First-principles data

With r²SCAN+rVV10, we obtain for NaCl-type NaI (remark: without LO-TO splitting) a highest optical phonon frequency at Γ of 126 cm⁻¹. Experimentally, NaI (Fm-3m) has a highest zone-centre phonon of 115 cm⁻¹ (film, far-infrared transmission). With GGA-PBEsol, we obtain for rock-salt PbSe (#225) a mean atomic volume of 28 A^3/atom. When it is measured, the volume is 28.45 Å³/atom (120 K, diffraction). Calculations on beta-SrCN₂ (#166) (on the r2SCAN structure) with r²SCAN's gap plus its shift to 300 K, by r²SCAN's harmonic phonons, and in part a learned potential's expansion of a structure that it relaxed and DFT didn't yield a theoretical electronic band gap of 2.9 eV. Calculations on CaC₂ (#139) with LDA yield an a-axis length of 3.758 Å and a lattice constant c of 6.277 Å. Experiment gives it a = 3.87, c = 6.37 Å (C11 tetragonal). Calculations on L21 AlHfPd₂ with GGA-PBE yield a formation energy from the elements of -0.8 eV per atom. Calculations on rhombohedral FeBiO₃ with r²SCAN+U yield a mean atomic volume of 13 A^3/atom. As measured, it has a volume of 12.48 Å³/atom (diffraction). Calculations on Y₂C electride (#166) with revPBE yield a formation energy from the elements of -0.3 eV per atom. Calculations on Bi₂Ge₃O₉ (#176) with LAK yield a mean atomic volume of 16 A^3/atom. In experiments on Bi2Ge3O9 (P63/m), the volume is 14.86 Å³/atom (diffraction).